{"formula": "TiTaRu6", "sg": "P4/mmm", "xc": "N12", "density of states N(E) averaged over approximately EF ± 0.4 eV [states/eV per atom]": 1.198}
{"formula": "Zr2Cu2P3", "sg": "P-1", "case": "neutral P-on-Cu antisite (4-fold site), 28-atom cell", "xc": "r2SCAN+SOC", "density of states N(E) averaged over approximately EF ± 0.4 eV [states/eV per atom]": 0.322}
{"formula": "BaSr2Sc2O6", "sg": "I4/mmm", "case": "(101) surface, 12.0 Å slab", "xc": "SCAN+rVV10", "E_vac − E_VBM [eV]": 4.62}
{"formula": "RbAgF2", "sg": "R-3m", "case": "(11-20) surface, 12.3 Å slab", "xc": "HSEsol+SOC", "calculated minimum direct band gap [eV]": 4.076}
{"formula": "Ca2Pd2Bi", "sg": "C2/c", "case": "(100) surface, 4.9 Å slab", "xc": "PBEsol", "surface energy σ [J/m2]": 0.91}
{"formula": "IrBiS", "sg": "Pca21", "case": "point defect Pb_Bi, site fraction 1/8", "xc": "SevenNet-0 (machine-learned potential)", "ΔE_sub [eV]": 0.14}
{"formula": "Ba2MgAu4Ge3", "sg": "C222", "case": "As substituting for Ge (5-fold site), 1 in 9", "xc": "optB88-vdW", "remark": "doubtful: it includes the strain energy of another functional's geometry", "ΔE_sub [eV]": -0.27}
{"formula": "MnGa2O4", "sg": "C2/m", "case": "(110) surface, 5.7 Å slab", "xc": "N12", "remark": "not the ground state; doubtful: it includes the strain energy of another functional's geometry", "surface energy σ [J/m2]": 0.74}
{"formula": "ordered GaAs0.5Sb0.5", "sg": "Cm", "case": "point defect Al_Ga (site 4 of 8), site fraction 1/24", "xc": "HSE06", "remark": "doubtful: the cell isn't fully relaxed", "ΔE_sub [eV]": -0.10}
{"formula": "PrScPt2Ge2", "sg": "C2/m", "xc": "PBEsol", "cell volume per atom [Å³/atom]": 18.7}
{"formula": "CoPdNi14", "sg": "Amm2", "xc": "r²SCAN", "density of states N(E) averaged over approximately EF ± 0.4 eV [states/eV per atom]": 1.157, "spin polarisation in the vicinity of the Fermi level [%]": -74.58, "maximum local spin moment [Bohr magnetons]": 2.047}
{"formula": "Hf3Co4Ge2Si2", "sg": "C2/m", "xc": "r²SCAN", "density of states N(E) averaged over approximately EF ± 0.4 eV [states/eV per atom]": 0.591}
{"formula": "zinc-blende MgTe", "case": "point defect Ge_Mg, site fraction 1/27", "expt.": "undoped MgTe (F-43m): band gap 3.6 eV", "xc": "HSE06", "calculated width of the largest electronic gap close to EF [eV]": 2.111, "calculated energy gap between occupied and unoccupied states [eV]": 2.111}
{"formula": "Nb8CN4", "sg": "P4/mmm", "xc": "r²SCAN", "density of states N(E) averaged over approximately EF ± 0.4 eV [states/eV per atom]": 0.550}
{"formula": "ZrAuCu", "case": "(100) film, about 8 Å thick, with Ti for the outermost Au", "xc": "WC", "E_vac − EF [eV]": 3.08}
{"formula": "Ag2AuGaF6", "sg": "C2/m", "case": "point defect O_i^{0}, 30-atom simulation cell", "xc": "r2SCAN+D3(BJ)", "net μ_spin per cell [Bohr magnetons]": 2, "maximum local spin moment [Bohr magnetons]": 0.677}